DFT results

Q: What does PBEsol give for ZnPdLa2P2O2 (space group P-4m2)?
A: The volume per atom is 17.2 Å³ per atom.

Task: estimate the HSE06 result for Ga2BPAs2 (space group Imm2).
Answer: volume per atom 18.5 Å³ per atom

Task: estimate the HSE06 result for Zr4N2O5 (space group I4cm).
Answer: volume per atom 11.8 Å³ per atom

Q: What does PET-OMAD-S (machine-learned potential) give for Al4Ga2P5As (space group P3m1) (-3% equibiaxial strain in (0001))?
A: The volume per atom is 19.9 Å³ per atom.

Q: What does PET-OMat-S (machine-learned potential) give for CoIrZr2 (space group R-3m)?
A: The volume per atom is 17.3 Å³ per atom.

Task: estimate the HSE06 result for SnPdF6 (space group R-3m).
Answer: volume per atom 13.3 Å³ per atom

Q: What does PBEsol give for TiAlAgS4 (space group C2)?
A: The volume per atom is 22.0 Å³ per atom.

Task: estimate the rev-vdW-DF2 result for W2Re2S5Te3 (space group P3m1) (+2% biaxial strain in the (0001) plane).
Answer: volume per atom 20.6 Å³ per atom

Q: What does r2SCAN give for karrooite (magnesium dititanate) (space group Cmcm) (+1.6% equibiaxial strain in (010))?
A: The volume per atom is 11.6 Å³ per atom.
Experimentally, unstrained MgTi2O5 (Cmcm) has a volume of 11.37 Å³/atom (diffraction).

Task: estimate the r2SCAN result for pseudobrookite-type TiGa2O5.
Answer: volume per atom 11.2 Å³ per atom

Task: estimate the PBEsol result for VTaSi6C8 (space group Pm).
Answer: volume per atom 11.0 Å³ per atom

Task: estimate the r2SCAN result for GaYN2 (space group P-3m1).
Answer: volume per atom 12.0 Å³ per atom

Task: estimate the HSE06 result for Pb7S5Se2 (space group C2/m) (-1.5% equibiaxial strain in (001)).
Answer: volume per atom 26.9 Å³ per atom

Q: What does PBEsol give for Al4CuRh (space group C2/m)?
A: The volume per atom is 14.0 Å³ per atom.

Task: estimate the PBEsol result for HfAg2SO6 (space group Fm-3m) (under 10 GPa).
Answer: volume per atom 10.0 Å³ per atom

Task: estimate the r2SCAN result for W4Ta2Ti (space group C2/m).
Answer: volume per atom 16.5 Å³ per atom